Simulation summary

Task: estimate the DFT (PBEsol) result for substitutional B on the C site (site 1 of 2) in Zr8Al2C3N3 [P-3m1] (1 in every 9 substituted).
Answer: density of states within about 0.4 eV of the Fermi level 0.312 states/eV per atom

Q: What does MS1 give for La3Ag2Al7 [R-3m]?
A: The density of states within about 0.4 eV of the Fermi level is 0.387 states/eV per atom.

Q: What does DFT (r2SCAN) give for substitutional Ge on the Cu site in delafossite ScCuO2 [R-3m] (1 in every 7 substituted)?
A: The substitution energy is 1.42 eV.

Task: estimate the DFT (r2SCAN) result for La4SnPb3O4 [I4mm] (remark: doubtful).
Answer: density of states within about 0.4 eV of the Fermi level 0.240 states/eV per atom

Q: What does WC give for substitutional Pb on the W site (4-fold site) in La2W3O12 (lanthanum(III) tungstate) [C2/c] (1 in every 6 substituted)?
A: The net spin moment of the cell is 2 μB and the largest spin moment on one atom is 0.525 μB.

Q: What does hybrid DFT (HSE06) give for an Ag2AsSe3(010) slab [Imm2] (12.0 Å thick) (remark: doubtful)?
A: The work function is 5.56 eV.

Q: What does r2SCAN+D4 give for a 2D form of CaS2C2O6F6 [R-3] (1-layer-thick film) (remark: doubtful: it includes the strain energy of another functional's geometry)?
A: The energy of formation is -1.87 eV per atom.

Q: What does DFT (PBEsol) give for substitutional Al on the Si site in Ba2SiS4 (barium orthothiosilicate) [Ama2] (1 in every 4 substituted)?
A: The substitution energy is 0.90 eV.

Q: What does PET-OMAD-S (machine-learned potential) give for a neutral Ga vacancy (site 1 of 3) in Ba2Zn3Ga4Sn [P-4m2] (30-atom cell, from the pure elements)?
A: The defect formation energy is 1.10 eV.

Task: estimate the LAK result for substitutional Mn on the Mg site (14-fold site) in Mg4Au5Cu [P4/mmm] (dopant: Mn, 25%).
Answer: density of states within about 0.4 eV of the Fermi level 0.283 states/eV per atom, spin polarisation near the Fermi level -6.86 %, net spin moment of the cell 4.286 μB and largest spin moment on one atom 4.176 μB

Q: What does hybrid DFT (HSE06) give for a Zn6Se5Te(10-10) slab [P31m] (12.1 Å thick)?
A: The ionization potential is 6.22 eV.

Task: estimate the evGW@r2SCAN result for N substituting for O (5-fold site) in SrTiO3 [Imma] (4.17% N).
Answer: calculated widest gap near the Fermi level 1.820 eV and calculated gap between filled and empty levels 1.615 eV
As measured, undoped SrTiO3 (Pm-3m) has a band gap of 3.1 eV (powder, diffuse reflectance).